At the revPBE level, In₄Te₃ [#58] shows a ΔHf of -0.30 eV per atom. As measured, it has a formation enthalpy of -235.5 kJ/mol (powder, 298.15 K, bomb calorimetry of the reaction with Te to InTe).
According to DFT (LDA), CeNi₂Al₃ [#191] has a ΔHf of -0.58 eV per atom.
At the revPBE level, BaEr₂ZnO₅ [#62] shows a ΔHf of -2.73 eV per atom.
According to HSE06+D3, Th₂S₃ [#62] has a ΔHf of -2.27 eV per atom. In the lab, it shows a formation enthalpy of -262 kcal/mol (298 K).
According to BLYP, FeB-type TiSi has a ΔHf of -0.56 eV per atom. As measured, it has a formation enthalpy of -39.2 kcal/mol (orthorhombic).
According to PBE0, awaruite (FeNi₃) has a ΔHf of -0.25 eV per atom.
According to r2SCANh, HoB2 [P6/mmm] has a ΔHf of -0.68 eV per atom.
At the DFT (LDA) level, Heusler Co2TiSn [Fm-3m] shows a ΔHf of -0.42 eV per atom. Measurements on it find a formation enthalpy of -154 kJ/mol (powder, 298 K, high-temperature direct synthesis calorimetry).
At the HSE06+D3 level, ZrAu₂ [#139] shows a ΔHf of -0.65 eV per atom.
At the RPBE level, cubic Ag₂MoO₄ shows a ΔHf of -1.11 eV per atom. When Ag2MoO4 (Fd-3m) is measured, the formation enthalpy is -200.5 kcal/mol (298 K).
At the revTPSS level, Cs₂ZnGe₃S₈ [#14] shows a ΔHf of -0.77 eV per atom.
At the r2SCAN0 level, K₃CdB₅O₁₀ [#14] shows a ΔHf of -2.44 eV per atom.